| crystal | space group | system | experiment | functional | remark | result |
|---|---|---|---|---|---|---|
| monoclinic Ni<sub>6</sub>CoMn | C2/m | neutral vacancy on the Co sublattice, 32 atoms per supercell | - | r2SCAN | - | density of states within about 0.4 eV of the Fermi level 0.864 states/eV per atom; spin polarisation near the Fermi level -64.22 %; net spin moment of the cell 37.45 μB; largest spin moment on one atom 3.624 μB |
| tetragonal Zn<sub>2</sub>AuMg<sub>3</sub> | P4/mmm | - | - | PET-OMat-S (machine-learned potential) | - | lowest optical phonon at the zone centre (negative if imaginary) 67.56 cm⁻¹ |
| orthorhombic MoNbTa<sub>2</sub>Te<sub>8</sub> | Imm2 | P on the Te site (site 4 of 4), doped with 12.5% phosphorus | - | LDA | doubtful: the cells may differ in a second way, such as a distortion that only some of them made, so their differences needn't come from the stated change | density of states within about 0.4 eV of the Fermi level 0.590 states/eV per atom |
| orthorhombic GaAlAgPd<sub>6</sub> | Fmm2 | - | - | MACE-MPA-0 (machine-learned potential) | - | shear modulus (Hill average) 42.23 GPa; Young's modulus (Hill average) 115.0 GPa; highest zone-centre vibration of the computed cell 232.9 cm⁻¹; energy of mixing from Pd6AgAl2 and Pd6AgGa2 in the Fmmm structure 1.027 meV/atom; Poisson's ratio (Hill average) 0.362; longitudinal speed of sound in a polycrystal 4.390 km/s |
| orthorhombic Al<sub>4</sub>SnO<sub>7</sub> | Pmn2<sub>1</sub> | Bi on the Sn site, substituted fraction x = 1/4 | - | HSE06 | - | substitution energy 2.1 eV |
| orthorhombic Zn<sub>5</sub>HgS<sub>3</sub>Se<sub>3</sub> | Pmm2 | - | - | HSE06 | - | calculated widest gap near the Fermi level 1.844 eV; calculated gap between filled and empty levels 1.844 eV |
| rhombohedral AlLiO<sub>2</sub> | R3m | - | AlLiO2 (P41212): volume = 10.43 Å³/atom (345 K, diffraction) | PBEsol | - | volume 10 Å³ per atom |
| tetragonal AlScGe(001) surface | I4/mmm | film thickness 13.7 Å | - | LDA | - | density of states within about 0.2 eV of the Fermi level 0.478 states/eV per atom |
| hexagonal CuKTe | P-6m2 | - | - | HSE06 | - | mean electron mass 0.17 electron masses |
| tetragonal CdLi<sub>2</sub>SiSe<sub>4</sub> | I-42m | - | - | rev-vdW-DF2 | - | volume 24 Å³ per atom |
| monoclinic NiPtTi<sub>2</sub>Ge<sub>2</sub> | Pm | neutral vacancy on the Pt sublattice (site 2 of 4), 48 atoms per supercell | - | HSE06 | - | calculated widest gap near the Fermi level 0.618 eV; calculated gap between filled and empty levels 0.618 eV |
| tetragonal MgCaSr<sub>14</sub> | P4/mmm | neutral vacancy on the Sr sublattice (site 2 of 5), relative to the pure elements, supercell of 32 atoms | - | PBEsol | - | defect formation energy 1.0 eV |
| rhombohedral RbSbTe<sub>2</sub> | R-3m | - | - | RS-DDH | - | calculated widest gap near the Fermi level 1.132 eV; calculated gap between filled and empty levels 1.132 eV |
| AuCuTeSe3 | P21/m | Bi substituting for Te, 1 in 8 | - | r2SCAN | - | substitution energy 0.8 eV |
| tetragonal GaZn<sub>4</sub>Ca<sub>5</sub>(101) surface | P4/mmm | film thickness 3.5 Å | - | r2SCAN+SOC | doubtful | density of states within about 0.2 eV of the Fermi level 0.907 states/eV per atom |
| MoSi2 | Pnma | - | MoSi2 (I4/mmm): formation enthalpy = -131.4 kJ/mol (298 K) | PET-OMAD-S (machine-learned potential) | - | energy of formation -0.6 eV per atom |
| monoclinic ordered Mg<sub>0.125</sub>Cd<sub>0.875</sub>Te | Cm | As on the Te site (site 3 of 8), substituted fraction x = 1/24 | - | r2SCAN | - | substitution energy 1.7 eV |
| cubic Au<sub>4</sub>YCa<sub>3</sub> | Im-3m | neutral antisite Au on the Ca sublattice, relative to the pure elements, supercell of 32 atoms | - | HSE06 | doubtful: it includes the strain energy of another functional's geometry | defect formation energy 1.0 eV |
| cubic SrNaAs | F-43m | - | - | HSE06 | doubtful | hole mass (harmonic mean over directions) 3.906 m_e |
| Ga2Te3Se2 | C2/m | - | - | LDA | doubtful: the cell and its end members may not have kept one structure | energy of mixing from Ga2Se5 and Ga2Te5 in the C2/m structure 6.371 meV/atom |
| CaRhGeSi2 | I4mm | - | - | PET-OMAD-S (machine-learned potential) | - | energy of formation -0.7 eV per atom |
| L12 Al<sub>3</sub>Zr(111) surface | Pm-3m | film thickness 11.8 Å | - | HSE06 | doubtful: it includes the strain energy of another functional's geometry | surface energy 1.0 J/m² |
| monoclinic Sn<sub>3</sub>Ge<sub>2</sub>S<sub>5</sub>Se<sub>5</sub> | Cm | - | - | SevenNet-l3i5+D3(BJ) (machine-learned potential) | - | bulk modulus 29 GPa |
| rhombohedral InCsF<sub>3</sub> | R-3 | - | - | N12 | - | hole mass (harmonic mean over directions) 1.561 m_e |
| orthorhombic ordered PbS<sub>0.125</sub>Se<sub>0.875</sub> | Pmmm | neutral antisite S on the Se sublattice (site 2 of 4), relative to the pure elements, supercell of 32 atoms | - | r2SCAN+rVV10 | - | defect formation energy -0.1 eV |
| cubic PtIrHf<sub>6</sub> | Pm-3 | - | - | r2SCAN | - | volume 19 Å³ per atom |
| orthorhombic Au<sub>4</sub>Tl<sub>2</sub>S<sub>3</sub> | Pmmn | Cd on the Au site (site 2 of 2), substituted fraction x = 1/16 | - | r2SCAN | - | substitution energy 0.5 eV |
| trigonal CoSrSeO<sub>6</sub>(11-20) surface | P312 | film thickness 7.3 Å | - | r2SCAN | - | ionization potential 6.8 eV |
| monoclinic Ba<sub>2</sub>N<sub>6</sub>BrCl | Pm | - | - | LDA | - | hole mass (harmonic mean over directions) 6.183 m_e |
| orthorhombic CuAgCs<sub>2</sub>O<sub>4</sub>(010) surface | Amm2 | film thickness 10.4 Å | - | r2SCAN | - | surface energy 0.2 J/m² |
| hexagonal Pb<sub>3</sub>InZr<sub>5</sub> | P6<sub>3</sub>/mcm | - | - | PBEsol | - | density of states within about 0.4 eV of the Fermi level 0.685 states/eV per atom |
| orthorhombic CaBaGe(100) surface | Pnma | film thickness 17.0 Å | - | r2SCAN | - | surface energy 0.9 J/m² |